Calculated properties

## orthorhombic LiMgCu12Al2 in No. 44, +1.6% biaxial strain parallel to (010)
r2SCAN results
cell volume per atom: 12.4 A^3/atom

## tetragonal CrAu6In in No. 123, FM ordering
r2SCAN results
cell volume per atom: 17.8 A^3/atom

## tetragonal HfFeAl5 in No. 123
PBEsol results
cell volume per atom: 15.9 A^3/atom

## trigonal V2SnS4Se2 in No. 156
r2SCAN+rVV10 results
remark: doubtful
cell volume per atom: 20.3 A^3/atom

## SnSe in P63/mmc
LDA results
cell volume per atom: 26.6 A^3/atom
expt.: SnSe (Fm-3m): volume 27.27 Å³/atom (diffraction)

## monoclinic TiSnSSe3 in No. 8, -1% biaxial strain parallel to (100)
r2SCAN+D3(BJ) results
cell volume per atom: 23.6 A^3/atom

## tetragonal Ti5Se4 in No. 87
HSE06 results
cell volume per atom: 17.8 A^3/atom

## triclinic ordered AgBS1.5Se0.5 in No. 1, P1 ordering, 42% unlike pairs
PET-OMat-S+D3(BJ) (machine-learned potential) results
cell volume per atom: 16.4 A^3/atom

## tetragonal Ti2Pd5Cu in No. 139
PBEsol results
cell volume per atom: 14.2 A^3/atom

## tetragonal BaLaFeRuO6 in No. 113
SevenNet-0 (machine-learned potential) results
cell volume per atom: 13.0 A^3/atom

## rhombohedral TaWMoN3 in No. 146
r2SCAN results
cell volume per atom: 10.3 A^3/atom

## tetragonal Rb2Sc2Bi2Se in No. 139
r2SCAN results
cell volume per atom: 35.1 A^3/atom

## tetragonal ordered Zn0.5Cd0.5Te0.5Se0.5 in No. 123
r2SCAN results
cell volume per atom: 23.5 A^3/atom

## cubic VPd3 in No. 221, -0.5% biaxial strain parallel to (001)
r2SCAN-L results
cell volume per atom: 14.8 A^3/atom
expt.: unstrained VPd3 (I4/mmm): volume 14.34 Å³/atom (diffraction)

## orthorhombic In2Au4BiSb in No. 38, uniaxial [010] strain of +1.6%
PET-OMAD-S (machine-learned potential) results
cell volume per atom: 21.8 A^3/atom

## Mg3CdO4 in Cmmm
r2SCAN+rVV10 results
cell volume per atom: 10.3 A^3/atom

## monoclinic Pd3Si4 in No. 12, -1% biaxial strain parallel to (001)
PET-OMat-S (machine-learned potential) results
cell volume per atom: 15.8 A^3/atom

## monoclinic CaV2O6 in No. 12, uniaxial [010] strain of -1%
PBEsol results
cell volume per atom: 14.6 A^3/atom

## tetragonal VGe2 in No. 139
LDA results
cell volume per atom: 13.9 A^3/atom

## monoclinic Cr2TiNbN4 in No. 8
PET-OMat-S (machine-learned potential) results
cell volume per atom: 9.6 A^3/atom

## tetragonal UCuSb2 in No. 129
PBEsol results
cell volume per atom: 21.4 A^3/atom

## TiNi in P4/nmm
PBEsol results
cell volume per atom: 13.1 A^3/atom
expt.: TiNi (P21/m): volume 13.68 Å³/atom (diffraction)

## PbRuO3 in Pnma, at 8 GPa
r2SCAN results
remark: doubtful
cell volume per atom: 11.9 A^3/atom

## triclinic C20H20S2 in No. 2, at a pressure of 1 GPa
rVV10 results
cell volume per atom: 8.7 A^3/atom
expt.: C20H20S2 (P-1) at ambient pressure: volume 10.03 Å³/atom (300 K, diffraction)

## CuInSn in P42/mmc
r2SCAN results
cell volume per atom: 21.4 A^3/atom

## tetragonal Sr2IrO4 in No. 139
r2SCAN results
cell volume per atom: 13.8 A^3/atom
expt.: Sr2IrO4 (I41/acd): volume 13.89 Å³/atom (diffraction)

## trigonal Sr2MgH6 in No. 164, uniaxial [11-20] strain of +1%
r2SCAN results
cell volume per atom: 12.1 A^3/atom

## tetragonal CHN in I4mm
rVV10 results
remark: doubtful: two programs disagree under rVV10
cell volume per atom: 12.7 A^3/atom

## monoclinic ZrSi6C3Ge4 in No. 8
PBEsol results
cell volume per atom: 15.1 A^3/atom

## orthorhombic CeNiMg3Al in No. 63
r2SCAN results
remark: doubtful
cell volume per atom: 21.1 A^3/atom

## monoclinic BaTi2InO6 in No. 8
SevenNet-l3i5 (machine-learned potential) results
cell volume per atom: 16.2 A^3/atom

## rhombohedral KZn2BO3F2 in No. 155
PBEsol results
remark: doubtful
cell volume per atom: 16.0 A^3/atom